## ScZnIn [F-43m]
DFT (r2SCAN) results
relative total energy ΔE of the ZrBeSi-type polymorph: -25 meV/atom

## Sr2Ag2BiAs [Pmmn]
r2SCAN+rVV10 results
average volume per atom: 27.0 Å³ per atom

## Ag2RhSiSe5 [P-1]
r2SCAN+rVV10 results
formation energy: -0.22 eV per atom

## Sr2MgP2 [Cmc2_1]
r2SCAN+rVV10 results
rigidity modulus: 31 GPa
E: 78 GPa

## TiMo4Mn3 [R-3m], (10-10) surface
DFT (r2SCAN) results
specific surface energy: 2.54 J m⁻²

## Mn2Sc2S5 [Cm]
r2SCAN+rVV10 results
max. atomic moment: 4.31 Bohr magnetons
J_s: 0.00 T
energy of the lowest non-ferromagnetic order relative to the ferromagnetic state: -51 meV per magnetic atom

## Co2TiSi [Pnma]
DFT (r2SCAN) results
formation energy: -0.45 eV per atom
observed: Co2TiSi (Fm-3m): formation enthalpy -245.6 kJ/mol (powder, 298 K, high-temperature direct synthesis calorimetry)

## Ba3NbO6 [P1]
DFT (r2SCAN) results
energy lowering from the most stable collinear to a spiral spin structure: 0.0 meV per magnetic atom
spin-spiral turn angle between the closest neighbors that turn, measured from collinear alignment: 0.00 deg
magnitude of the spin-spiral wave vector q: 0 ° per nm

## Na3Os2Sb5 [P1]
DFT (r2SCAN) results
magnetic moment: 0.00 Bohr magnetons per atom

## Fe2SiO3Se [Pbcm]
r2SCAN+rVV10 results
magnetic moment: 0.00 Bohr magnetons per atom

## Ca2CuNiN2 [P4_2/mnm]
DFT (PBEsol) results
rigidity modulus: 56 GPa
E: 142 GPa

## LiFeAlH6 [R3]
DFT (r2SCAN) results
bulk modulus: 47 GPa

## Mn3Co [P4/mmm]
DFT (r2SCAN) results
average volume per atom: 12.9 Å³ per atom

## Lu3NiFe2O9 [Cc]
r2SCAN+U results
D_calc: 7.80 g/cc
formation energy ΔE_cp relative to the most competing phases: 31 meV/atom
total DOS at the Fermi energy: 0.04 per eV per atom

## GaTi4SbO12 [P2_12_12], (131)-oriented surface
DFT (r2SCAN) results
specific surface energy: 1.21 J m⁻²

## Ca4AgO5 [C2/m]
DFT (r2SCAN) results
formation energy: -2.60 eV per atom

## WMn3C [Pm-3m]
DFT (r2SCAN) results
magnetic moment: 0.00 Bohr magnetons per atom

## LiPaUO6 [Pbcn]
DFT (r2SCAN) results
D_calc: 8.68 g/cc
formation energy ΔE_cp relative to the most competing phases: 26 meV/atom
cohesive energy per atom: 6.72 eV per atom

## SnGeSiS6 [Fdd2]
r2SCAN+rVV10 results
formation energy: -0.52 eV per atom

## Ti3Mo [Pm-3n], double counting: fixed, bands: r2scan, kelvin: 600
r2SCAN+DMFT at 600 K with a fixed double counting results
proportion of states on the magnetic ions at the poorer edge of the DMFT band gap, defined as 0 if the gap is absent or set by a broad band: 0.00 %

## TiMo3Sn2 [P4_2/mmc]
DFT (r2SCAN) results
calculated band gap: 0.00 eV

## ordered CuTe0.2S0.8 [I-4m2]
r2SCAN+rVV10 results
magnetic moment: 0.00 Bohr magnetons per atom

## moganite-type aluminium orthophosphate [P2/c]
hybrid DFT (HSE06) results
calculated band gap: 7.71 eV
observed: AlPO4 (phase not stated): optical gap 8.1 eV

## NaBaSb [P-62m]
r2SCAN+rVV10 results
bulk modulus: 29 GPa

## half-Heusler TiRhSb [F-43m]
DFT (r2SCAN) results
bulk modulus: 155 GPa

## LaNbSn2 [Amm2]
DFT (r2SCAN) results
magnetic moment: 0.00 Bohr magnetons per atom

## TcCo2Pt [Cmcm]
DFT (PBEsol) results
remark: the magnetic order is undecided
magnetic moment: 0.00 Bohr magnetons per atom

## Zr3CoC [Cmcm]
DFT (r2SCAN) results
remark: the magnetic order is undecided
max. atomic moment: 1.10 Bohr magnetons
J_s: 0.00 T
absolute DOS spin polarization at E_F: 0.00 %
energy of the lowest non-ferromagnetic order relative to the ferromagnetic state: -2 meV per magnetic atom

## TaGa2Ge2 [Pmma]
DFT (r2SCAN) results
D_calc: 8.55 g/cc
formation energy ΔE_cp relative to the most competing phases: 54 meV/atom
cohesive energy per atom: 4.38 eV per atom
total DOS at the Fermi energy: 0.19 per eV per atom

## magnesium metaborate [P2_1/c], (100)-oriented surface
DFT (r2SCAN) results
VBM depth below vacuum: 5.50 eV

## NbCr4C3 [R-3m], double counting: fixed, bands: pbesol, kelvin: 600
PBEsol+DMFT at 600 K with a fixed double counting, paramagnetic results
PM-state E_gap (DMFT): 0.0 eV
correlation-induced mass enhancement calculated with DMFT: 1.76
DMFT-calculated electronic heat capacity coefficient per f.u.: 32.7 mJ/(mol K²)
maximum single-axis long-lived local moment of the paramagnetic phase from DMFT: 0.85 Bohr magnetons
maximum instantaneous local moment along a single axis (DMFT): 2.16 Bohr magnetons

## BaNi2SiO6 [R-3m]
r2SCAN+U results
remark: the magnetic order is undecided
magnetic moment: 0.04 Bohr magnetons per atom